First-principles data

Pt(110) surface, slab thickness = 9.7 Å by EAM (force field) → surface energy per unit area 1.83 J m-2 [expt.: Pt (Fm-3m): mean surface energy = 2.49 J/m² (by extrapolating the liquid's surface tension to 0 K)]
Mg2CdHgTe4(11-20) surface [P3m1], slab thickness = 6.9 Å by vdW-DF2 (remark: doubtful: it includes the strain energy of another functional's geometry) → surface energy per unit area 0.31 J m-2
Rb2Na3Br5(010) surface [C2/m], slab thickness = 8.9 Å by r2SCAN → surface energy per unit area 0.25 J m-2
FeCoNi4 [Pmm2], (110) surface, 4.0 Å film by SOGGA (remark: doubtful: it includes the strain energy of another functional's geometry) → surface energy per unit area 2.48 J m-2
BaRuIrAs2 [I-4m2], (100) surface, 8.2 Å film by PBEsol → surface energy per unit area 1.25 J m-2
Mg2ZnTe3 [Cc], (010) surface, 13.4 Å film by r2SCAN → surface energy per unit area 0.34 J m-2
Pd6AlSn2 [P-62m], (10-10) surface, 6.1 Å film by SG4 (remark: doubtful: it includes the strain energy of another functional's geometry) → surface energy per unit area 1.45 J m-2
IrTe5(010) surface [C2/m], slab thickness = 6.1 Å by r2SCAN+SOC (remark: doubtful: it includes the strain energy of another functional's geometry) → surface energy per unit area 0.48 J m-2
TiRh3(111) surface [Pm-3m], slab thickness = 8.8 Å by CHGNet 0.3.0 (machine-learned potential) → surface energy per unit area 1.32 J m-2
Ag2GeSbS4(010) surface [Pmn21], slab thickness = 12.0 Å by PBEsol → surface energy per unit area 0.22 J m-2
IrCo4Ag3(11-20) surface [P3m1], slab thickness = 6.7 Å by r2SCAN → surface energy per unit area 1.52 J m-2
La9Ga4(101) surface [I4/m], slab thickness = 9.3 Å by PBEsol → surface energy per unit area 0.91 J m-2
BaMgSi(010) surface [Pnma], slab thickness = 9.5 Å by rMS-RPBEl → surface energy per unit area 0.70 J m-2
Mo2O3(11-20) surface [R-3c], slab thickness = 9.3 Å by PET-OMAD-S (machine-learned potential) → surface energy per unit area 1.74 J m-2
MnCo4Al5 [P4/mmm], (110) surface, 4.0 Å film by MACE-MPA-0 (machine-learned potential) → surface energy per unit area 2.09 J m-2
Nb4Mo [I4/m], (110) surface, 20.6 Å film by SevenNet-l3i5 (machine-learned potential) → surface energy per unit area 2.28 J m-2
PdAuBi4(010) surface [P21/c], slab thickness = 3.4 Å by r2SCAN+SOC (remark: doubtful: it includes the strain energy of another functional's geometry) → surface energy per unit area 0.43 J m-2
SrRu2Ge2(100) surface [I4/mmm], slab thickness = 6.4 Å by PET-OMat-S (machine-learned potential) → surface energy per unit area 1.50 J m-2
BaIr(11-20) surface [P63/mmc], slab thickness = 10.9 Å by HSE12s (remark: doubtful: it includes the strain energy of another functional's geometry) → surface energy per unit area 0.62 J m-2
CsHgFCl2(010) surface [P21/m], slab thickness = 11.2 Å by SevenNet-l3i5 (machine-learned potential) → surface energy per unit area 0.09 J m-2
HfNiGe(10-10) surface [P63mc], slab thickness = 3.5 Å by r2SCAN → surface energy per unit area 2.23 J m-2
Fe3Co4Ge2(0001) surface [P-3m1], slab thickness = 14.8 Å by r2SCAN → surface energy per unit area 2.32 J m-2
GaAlAsSb [Pmm2], (010) surface, 6.3 Å film by HSE06 → surface energy per unit area 0.67 J m-2
Ti3Pd4In2 [P-3m1], (10-10) surface, 7.7 Å film by MS-B86bl (remark: doubtful: it includes the strain energy of another functional's geometry) → surface energy per unit area 1.50 J m-2
Pd2TeSe6(0001) surface [P-31m], slab thickness = 4.8 Å by r2SCAN → surface energy per unit area 0.10 J m-2
Ca3YHf2As6(010) surface [C2/m], slab thickness = 11.9 Å by r2SCAN → surface energy per unit area 1.15 J m-2
Ba3Au(110) surface [Cmcm], slab thickness = 4.2 Å by r2SCAN → surface energy per unit area 0.41 J m-2
Fe2IrAl3(110) surface [P4/mmm], slab thickness = 4.1 Å by mBEEF (remark: doubtful: it includes the strain energy of another functional's geometry) → surface energy per unit area 1.90 J m-2
Ag2In5Sn(010) surface [Cm], slab thickness = 4.8 Å by optPBE-vdW (remark: doubtful: it includes the strain energy of another functional's geometry) → surface energy per unit area 0.46 J m-2
HfPdZn4(110) surface [P4/mmm], slab thickness = 10.6 Å by r2SCAN+SOC (remark: doubtful: it includes the strain energy of another functional's geometry) → surface energy per unit area 1.36 J m-2
HfIn2 [I41/amd], (001) surface, 13.4 Å film by r2SCAN+SOC (remark: doubtful: it includes the strain energy of another functional's geometry) → surface energy per unit area 1.22 J m-2
TiRh2Sn(100) surface [I4/mmm], slab thickness = 8.2 Å by PBEsol → surface energy per unit area 2.08 J m-2